half-Heusler TaFeSb (F-43m) by WC => volume 17 Å³/atom
monoclinic CuAlSb2P2 (C2) by GGA-PBEsol => volume 21 Å³/atom
rhombohedral ZrNb3N4 (R-3m), 2 GPa by GGA-PBE => volume 11 Å³/atom
β-silicon nitride, initial structure: P63 by non-SCC DFTB (tight binding) => volume 10 Å³/atom [experiment: volume 10.39 Å³/atom (200 K, diffraction)]
Mg3SnSe2Te2 (Pmmm) by GGA-PBEsol => volume 25 Å³/atom
D022 TaAl3 (I4/mmm), at 4 GPa by CHGNet 0.3.0 (machine-learned potential) => volume 15 Å³/atom [experiment: TaAl3 (I4/mmm) at ambient pressure: volume 15.75 Å³/atom (293 K, diffraction)]
Zr2AlN MAX phase, (0001) biaxial strain, ε = +0.8% by GGA-PBEsol => volume 16 Å³/atom
cubic zirconia (Fm-3m), 3 GPa by PET-OMat-S (machine-learned potential) => volume 11 Å³/atom [experiment: ZrO2 (Fm-3m) at ambient pressure: volume 10.99 Å³/atom (diffraction)]
trigonal Hf2ZrO6 (P-3m1), 10 GPa by r2SCAN meta-GGA => volume 10 Å³/atom
monoclinic ScAlO3 (scandium aluminate) (C2/m), (001) biaxial strain, ε = +1.5% by rigid-ion Morse (force field) => volume 11 Å³/atom [experiment: unstrained ScAlO3 (Pnma): volume 9.30 Å³/atom (283 K, diffraction)]
tetragonal CaMgHf2P4 (P4/mmm) by r2SCAN meta-GGA => volume 19 Å³/atom
SnSi3 (P-4m2) by PET-OMat-S (machine-learned potential) => volume 24 Å³/atom
α-alumina by GGA-PBE => volume 9 Å³/atom [experiment: volume 8.49 Å³/atom (diffraction)]
monoclinic Mo3ReS4Te4 (Pm), 0.5 GPa by rev-vdW-DF2 => volume 21 Å³/atom
AlGaPN (Pm) by MACE-MPA-0 (machine-learned potential) => volume 15 Å³/atom
tetragonal Mg2HfSnO6 (P4/mmm) by GGA-PBE => volume 13 Å³/atom